DFT results

- trigonal ZnTe (P3m1, No. 156): hybrid DFT (HSE06) calculated band gap E_g 2.18 eV [measured: ZnTe (F-43m): band gap = 2.26 eV]
- rhombohedral Na3MnH6 (R-3, No. 148): PET-OMat-S (machine-learned potential) (remark: doubtful: the cell is unstable against strain in DFT) elastic modulus C11 46.82 GPa, elastic modulus C12 28.32 GPa, elastic modulus C13 17.23 GPa, elastic modulus C33 62.73 GPa, elastic modulus C44 -2.32 GPa
- hexagonal K3P (P63/mmc, No. 194): MACE-MPA-0 (machine-learned potential) formation enthalpy -0.22 eV/atom
- ScCoC2 (P4/nmm): hybrid DFT (HSE06) average volume per atom 9.9 Å3/atom
- AlB2-type HfB2 (P6/mmm, No. 191), under uniaxial strain of +3% in the [11-20] direction: DFT (PBEsol) (remark: without LO-TO splitting) highest phonon wavenumber at q = 0 (without LO–TO splitting) 808 1/cm
- rhombohedral Pd5Si (R32, No. 155): r²SCAN+SOC formation enthalpy -0.26 eV/atom
- triclinic In2GaAs2Sb (P1, No. 1): r²SCAN-L average volume per atom 28.8 Å3/atom
- monoclinic CaCoS2O8 (C2/m, No. 12): hybrid DFT (HSE06) (remark: without LO-TO splitting) highest phonon wavenumber at q = 0 (without LO–TO splitting) 1265 1/cm
- tetragonal GeC2Si5 (I-4, No. 82): DFT (r2SCAN) average volume per atom 14.7 Å3/atom
- tetragonal Ni4GeSi (P4/mmm, No. 123): DFT (PBEsol) formation enthalpy -0.31 eV/atom
- tetragonal RuAl2 (I4/mmm, No. 139), under uniaxial strain of +2.25% in the [001] direction: N12 average volume per atom 13.8 Å3/atom
- Ag2CuSn (Imm2): DFT (PBEsol) (remark: without LO-TO splitting) highest phonon wavenumber at q = 0 (without LO–TO splitting) 167 1/cm
- trigonal Na2SnAs2 (P-3m1, No. 164): TPSS average DOS within approximately ±0.2 eV of the Fermi level 0.371 states/eV per atom
- orthorhombic Nb6MoW5 (Imm2, No. 44): hybrid DFT (HSE06) average DOS within approximately ±0.4 eV of the Fermi level 0.617 states/eV per atom, energy relative to the composition-weighted average of NbW and NbMo in their Fd-3m forms -0.434 meV/atom
- Ru, uniaxial [11-20] strain of +3%, laterally clamped: DFT (r2SCAN) (remark: without LO-TO splitting) highest phonon wavenumber at q = 0 (without LO–TO splitting) 247 1/cm
- Cr2InB2 (Cmmm), +1.5% uniaxial strain along [010]: DFT (r2SCAN) average volume per atom 10.8 Å3/atom
- monoclinic Zn4AsPN6 (Cm, No. 8): DD-r²SCANH calculated direct band gap 4.529 eV
- cubic Zr4PdPt3Ge4 (P-43m, No. 215): PET-MAD-S 1.6 (machine-learned potential) longitudinal sound speed in the polycrystalline material 4.685 km/s, v_t (polycrystal) 2.295 km/s, elastic Debye temperature θ_D 284.7 K
- orthorhombic W3S8O (Cmmm, No. 65), under 2 GPa pressure: hybrid DFT (HSE06) average DOS within approximately ±0.4 eV of the Fermi level 0.348 states/eV per atom
- trigonal Sc2InN3 (P-3m1, No. 164), under 8 GPa pressure: DFT (PBEsol) average volume per atom 11.2 Å3/atom
- rhombohedral HgGa4P4Se (R3m, No. 160), lattice parameters set to HgGa4As4Se values: GW (G0W0@r²SCAN) (remark: doubtful: the k-mesh, or the interpolation on it, may be too coarse) calculated direct band gap 1.023 eV
- MoV2C2 (R-3m): r²SCAN+rVV10+SOC average volume per atom 10.7 Å3/atom
- monoclinic CaGa2S2Te2 (C2, No. 5): DFT (r2SCAN) formation enthalpy -1.03 eV/atom
- rhombohedral Na2LiAg3C6 (R32, No. 155), under uniaxial strain of +0.75% in the [11-20] direction: DFT (PBEsol) (remark: without LO-TO splitting) highest phonon wavenumber at q = 0 (without LO–TO splitting) 1977 1/cm